DFT results

Q: What does DFT-PBEsol give for trigonal Au3Cu3Sn5Bi [No. 156] ((0001) biaxial strain, ε = +0.8%)?
A: The cell volume per atom is 21 Å3/atom.

Task: estimate the DFT (LDA) result for cubic SbZn3 [No. 221].
Answer: cell volume per atom 17 Å3/atom

Q: What does EAM (force field) give for tetragonal Pt2CoCu9 [No. 123]?
A: The cell volume per atom is 12 Å3/atom.

Task: estimate the DFT-r2SCAN result for rhombohedral Sb [R-3m] (+1% uniaxial strain along [11-20]).
Answer: cell volume per atom 32 Å3/atom
As measured, unstrained Sb (R-3m) has a volume of 29.96 Å³/atom (4 K, diffraction).